When Si substituting for N in a sheet of BN (1 in 16) is calculated with HSE06@PBE, the theoretical width of the largest electronic gap close to EF is 2.570 eV, the theoretical HOMO-LUMO gap is 1.998 eV, the total magnetization of the cell is 1 μB and the maximum atom-resolved spin moment is 0.248 μB.

When sulfur replacing fluorine (SF) (site 2 of 4) in CsAs4F13 (space group I-4, tetragonal) (sublattice concentration 1/26) is calculated with GGA-PBE, the theoretical width of the largest electronic gap close to EF is 2.941 eV and the theoretical HOMO-LUMO gap is 0.851 eV.

When MgZn2O3 (space group P21, monoclinic) is calculated with HSE06@PBE, the theoretical width of the largest electronic gap close to EF is 3.226 eV and the theoretical HOMO-LUMO gap is 3.226 eV. In experiments on MgZn2O3 (alloy, P63mc), the band gap is 3.99 eV (film, optical transmission).

We ran HSE06@PBE on Mg2Cl3Br (space group P3m1, trigonal) and found that its theoretical width of the largest electronic gap close to EF is 5.801 eV and its theoretical HOMO-LUMO gap is 5.801 eV.

We ran GFN1-xTB (tight binding) on 2H-WS2 (space group P63/mmc) (remark: doubtful: it relaxed to a cell whose proportions differ from the given one's by over 8%) and found that its theoretical width of the largest electronic gap close to EF is 1.863 eV and its theoretical HOMO-LUMO gap is 1.863 eV. In experiments on it, the band gap is 1.4 eV (bulk, indirect).

When a neutral nitrogen monovacancy (VN) (site 6 of 8) in In2GaAlN4 (space group Cm, monoclinic) (calculated in a cell of 32 atoms) is calculated with GGA-PBE, the theoretical width of the largest electronic gap close to EF is 1.273 eV and the theoretical HOMO-LUMO gap is 0.000 eV.

We ran HSE06@PBE on a neutral Ta interstitial in LaYTa2O8 (space group P2) (24-atom cell) and found that its theoretical width of the largest electronic gap close to EF is 3.256 eV, its theoretical HOMO-LUMO gap is 0.870 eV, its total magnetization of the cell is 0.999 μB and its maximum atom-resolved spin moment is 0.362 μB.

We ran GGA-PBE on antimony replacing silicon (SbSi) in Ge3SiO8 (space group C2/m, monoclinic) (sublattice concentration 1/4) and found that its theoretical width of the largest electronic gap close to EF is 1.575 eV and its theoretical HOMO-LUMO gap is 0.000 eV.

When chlorine replacing oxygen (ClO) (site 1 of 2) in Cs3TaO8 (space group I-42m, tetragonal) (sublattice concentration 1/16) is calculated with SCAN, the theoretical width of the largest electronic gap close to EF is 1.848 eV and the theoretical HOMO-LUMO gap is 1.264 eV.

When neutral vanadium on the gallium site in GaVC2 (space group R3m, rhombohedral) (calculated in a cell of 28 atoms) is calculated with GGA-PBE, the theoretical width of the largest electronic gap close to EF is 0.784 eV and the theoretical HOMO-LUMO gap is 0.000 eV.

When In3Al3As5Sb (space group Cm, monoclinic) is calculated with GGA-PBE, the theoretical width of the largest electronic gap close to EF is 0.278 eV and the theoretical HOMO-LUMO gap is 0.278 eV.

When C substituting for N in InGaAl2N4 (space group P-42m) (1 in 16) is calculated with PBE0@PBE (remark: doubtful), the theoretical width of the largest electronic gap close to EF is 1.760 eV and the theoretical HOMO-LUMO gap is 1.760 eV.